| formula | space group | case | method | result | expt. |
|---|---|---|---|---|---|
| K2PdTe2 | Immm | - | DFT-r2SCAN | crystallographic density Dx 4.45 g cm⁻³; decomposition energy (negative if stable) -32 meV/atom; E_coh 3.02 eV per atom | - |
| Cs2CaSi4 | #11 | - | DFT-HSE06 | calculated lowest direct bandgap 2.27 eV | - |
| Y5Mo2O12 | C2/m | - | r2SCAN+U | atomic volume 13.2 Å³/atom | volume = 13.10 Å³/atom (diffraction) |
| Ti3B2C2 | #166 | - | r2SCAN+rVV10 | E_f -1.05 eV per atom | - |
| KMoF6 | #71 | - | r2SCAN+U | E_f -2.83 eV per atom | KMoF6 (phase not stated): formation enthalpy = -2075 kJ/mol |
| MnTcO3 | #2 | - | r2SCAN linear response | linear-response Curie–Weiss temperature ΘCW -660 K | - |
| Li2MnN3 | #36 | - | DFT-r2SCAN | crystallographic density Dx 2.79 g cm⁻³; decomposition energy (negative if stable) 319 meV/atom; E_coh 3.67 eV per atom | - |
| cobalt monoboride (CoB) | #62 | pH: 7.4 | RPBE | potential at which OH adsorbs -0.08 V; electrosorption valency of OH -1.1 | - |
| FeAuF6 | #225 | - | r2SCAN linear response | linear-response magnon bandwidth W 410 meV; linear-response Curie–Weiss temperature ΘCW -554 K; spin stiffness D from linear-response theory 1246 meV Å²; TC^MFA (linear response) 1072 K | - |
| Sr2Mn3Sb2O2 | I4/mmm | - | DFT-r2SCAN | calculated band gap Eg 0.00 eV | - |
| BaFeSi2O6 | #83 | - | r2SCAN+U | magnetic moment 0.00 μB/atom | - |
| Cu2(AsO4)Cl | P21/m | - | the filling of voids (a learned potential's choice of filling) | incorporated Li content x (atoms/f.u.) 0.5 | - |
| strontium zinc oxide (SrZnO2) | #122 | - | DFT-r2SCAN | atomic volume 14.2 Å³/atom | SrZnO2 (Pnma): volume = 13.90 Å³/atom (diffraction) |
| lutetium tantalate (LuTaO4) | #11 | - | r2SCANh | calculated lowest direct bandgap 4.17 eV; crystallographic density Dx 11.76 g cm⁻³; decomposition energy (negative if stable) 222 meV/atom | LuTaO4 (phase not stated): density = 9.75 g/cm³ |
| Li2BaGa2 | #139 | - | r2SCAN+rVV10 | atomic volume 23.7 Å³/atom | - |
| zirconium sesquioxide (Zr2O3) | #137 | - | DFT-PBE | E_f -3.08 eV per atom | - |